DFT results

Compound	Symmetry	Case	measured	Method	Remark	Net moment [μB/atom]
trigonal RuCo2Ag	P3m1, #156	-	-	PBEsol	-	0.73
CoPt4Ni	P4/mmm	+2.25% uniaxial strain along [100], other dimensions held	-	PBEsol	-	0.68
rhombohedral RbCoF6	R-3m, #166	cell parameters taken from RbIrF6	-	r2SCAN	-	0.25
tetragonal ferrous oxide (FeO)	P42/mmc, #131	-	-	MS-B86bl	not the ground state	0.95
tetragonal YbCo2	I41/amd, #141	-	-	r2SCAN	-	0.98
trigonal manganese antimonate (MnSb2O6)	P-31m, #162	-	saturation moment per atom 0.5444 μB (powder, in a saturating field, 2.4 K, pulsed-field magnetisation up to 25 T)	PBEsol	-	0.56
tetragonal AgCo7	P4/mmm, #123	-	-	PBEsol	doubtful: two programs disagree under PBEsol	1.42
trigonal BaCoSiO6	P312, #149	cell parameters taken from BaIrSiO6	-	LDA	-	0.28
ZrWCoSi2	I-4m2	-	-	PBEsol+SOC	-	0.26
hexagonal iron monosilicide (FeSi)	P6/mmm, #191	cell parameters taken from FeGe	unstrained FeSi (phase not stated): saturation moment per atom 0.1 μB (5 K, disordered alloy, per Fe atom, magnetisation measurements)	HISS	-	1.34
cubic VAu7	Fm-3m, #225	-	-	PBEsol+SOC	-	0.42
Fe7Mn	Im-3m	-	-	PBEsol	-	1.96
orthorhombic Ta2AlCo5	C222, #21	under uniaxial strain of +2.4% in the [100] direction, other dimensions fixed	-	r2SCAN	-	0.49
tetragonal YRhCoP2	I-4m2, #119	-	-	HSE06	not the ground state	0.34
orthorhombic Sr2ZnCuO4	Amm2, #38	-	-	PBEsol	-	0.12
triclinic MnPdO4	P-1, #2	-	-	TASK	-	0.00
ZnMnO3	R-3	-	-	r2SCAN	-	0.60
tetragonal Ti4TaAg3Al2	P4mm, #99	cell parameters taken from Ti4TaRu3Al2	-	PBEsol	-	0.05
tetragonal Fe8Co2SnSi	I4/mmm, #139	-	-	r2SCAN+rVV10	-	2.00
monoclinic Fe5Si	C2/m, #12	-	-	LDA	-	1.46
cubic ErMnIr4	F-43m, #216	-	-	r2SCAN	not the ground state	1.37
Co7Cu	Fm-3m	-	-	r2SCAN+rVV10	-	1.62
monoclinic CoIr3Ni	Cm, #8	-	-	PBEsol	-	0.27
tetragonal Sr2MnSeO6	I4/m, #87	-	-	r2SCAN+rVV10	not the ground state	0.30